Computed values

We ran PET-MAD-S 1.6 (machine-learned potential) on a neutral Al vacancy (next to 6 Al, 3 W and 3 Zr) in Zr3W3Al2C4 (P3m1) (48-atom cell, from the pure elements) and found that its energy of formation is 2.99 eV.

When AuV4C2S(11-20) (#187) (6.0 Å slab) is calculated with hybrid DFT (HSE06), the work function Φ is 4.26 eV.

We ran mBEEF on a neutral Se monovacancy (site 1 of 2) in ZnCu2SiSe3Te (#8) (32-atom supercell, referenced to the pure elements) (remark: doubtful: it includes the strain energy of another functional's geometry) and found that its energy of formation is 2.54 eV.

When substitutional Ni on the Pt site in PtIr3 (#139) (1-in-8 replacement) is calculated with DFT-PBEsol, the DOS within ~0.4 eV of EF is 1.106 states/eV per atom.

When a neutral Bi monovacancy in a sheet of Bi2S2Se (35-atom supercell, referenced to the pure elements) is calculated with hybrid DFT (HSE06) (remark: doubtful: it includes the strain energy of another functional's geometry), the energy of formation is 4.63 eV.

When BeGeP2 (#43) is calculated with mBJ, the median ħω of optical transitions is 5.349 eV.

We ran PET-OMat-S (machine-learned potential) on MoW2Ta (#216) and found that its bulk modulus is 260 GPa.

We ran DFT-PBEsol on Ir3Ru (#221) and found that its V/N is 13.9 Å3/atom.

When Hg2Ca3As4 (#12) is calculated with rev-vdW-DF2, the theoretical energy band gap is 0.00 eV.

When substitutional As on the Sb site (site 1 of 2) in SnSc8Sb5 (#82) (1-in-10 replacement) is calculated with hybrid DFT (HSE06), the ΔE_sub is -0.58 eV.

When a neutral O interstitial in MnCoPd6 (P4/mmm) (32-atom cell) is calculated with hybrid DFT (HSE06), the DOS within ~0.4 eV of EF is 0.450 states/eV per atom, the spin polarization around the Fermi energy is -42.29 % and the maximum spin magnetic moment on a single atom is 4.392 μB.

When SrBaF2 (#166) is calculated with PET-MAD-S 1.6 (machine-learned potential), the softest optical mode frequency at q = 0 (negative if unstable) is 75.80 1/cm.

We ran hybrid DFT (HSE06) on CaBa3S4 (#65) and found that its theoretical energy band gap is 3.08 eV.

When ZrHf2S3Se3 (#146) is calculated with PET-OMat-S+D3(BJ) (machine-learned potential), the bulk modulus is 41 GPa.

When Co substituting for Cu (site 2 of 3) in Ag3Cu3P2S8 (P1) (1 in 6) is calculated with GW (G0W0@r2SCAN), the theoretical largest spacing between adjacent energy levels near the Fermi level is 0.926 eV and the theoretical electronic gap between occupied and empty levels is 0.926 eV. Experiment gives undoped Ag1.5Cu1.5PS4 (alloy, Pmn21) a band gap of 2.37 eV (diffuse reflectance).

When a film, in (110) orientation, of Al4CoRh5 (~8 Å thick, outermost Al replaced by Ga) is calculated with DFT (r2SCAN), the work function Φ is 4.77 eV.

When the (001) surface of Sc2Te3 (Fddd) (6.1 Å film) is calculated with DFT-PBEsol, the specific surface energy is 0.47 J/m^2.

When a neutral H interstitial defect in ZrSi2C3 (#25) (cell size N_atoms = 24) is calculated with DFT (LDA), the theoretical electronic gap between occupied and empty levels is 0.000 eV.

We ran DFT (r2SCAN) on Co2Zr3Mg(110) (#123) (6.5 Å slab) (remark: doubtful) and found that its work function Φ is 3.72 eV.

When a neutral Pt monovacancy (site 2 of 2) in Pt3RuY4 (#123) (32-atom supercell, referenced to the pure elements) is calculated with hybrid DFT (HSE06) (remark: doubtful: it includes the strain energy of another functional's geometry), the energy of formation is 2.47 eV.

We ran B3LYP on Sn2AgAs3 (#9) and found that its V/N is 29.4 Å3/atom.

We ran DFT (r2SCAN) on Mo5Nb6Ge(001) (#71) (6.8 Å slab) and found that its specific surface energy is 2.97 J/m^2.

When a (110) film of AuSn (about 15 Å thick) is calculated with DFT-PBEsol, the DOS within ~0.2 eV of EF is 0.419 states/eV per atom.

When La3GeS2(001) (#71) (18.8 Å slab) is calculated with hybrid DFT (HSE06), the theoretical energy band gap is 0.00 eV.

We ran N12 on GaAlIn6As2Sb6 (#8) and found that its formation energy referenced to the R3m phases of In3GaAsSb3 and In3AlAsSb3 is 0.396 meV/atom.

When the (11-20) surface of Ca4Ag2InGa (R-3m) (7.8 Å film) is calculated with DFT-PBEsol, the specific surface energy is 0.75 J/m^2.

We ran DFT (r2SCAN) on Mo substituting for Cr (site 1 of 2) in Ag2Cr2O7 (P-1) (1 in 8) (remark: doubtful: the cells may differ in a second way, such as a distortion that only some of them made, so their differences needn't come from the stated change) and found that its volumetric strain based on volume per atom is 9.529 %.

We ran hybrid DFT (HSE06) on BaI4 (P-1) and found that its theoretical energy band gap is 2.32 eV.

When Sc2AsTe (#194) is calculated with DFT (LDA), the DOS within ~0.4 eV of EF is 0.477 states/eV per atom.

When InCuCa (#157) is calculated with hybrid DFT (HSE06), the DOS within ~0.4 eV of EF is 0.469 states/eV per atom.

We ran Stillinger-Weber (force field) on ZnCd4STe2Se2 (#5) and found that its bulk modulus is 53 GPa.

We ran DFT (r2SCAN) on neutral interstitial Al in AlGa5InSb7 (#8) (42-atom supercell, referenced to the pure elements) (remark: doubtful) and found that its energy of formation is 1.87 eV.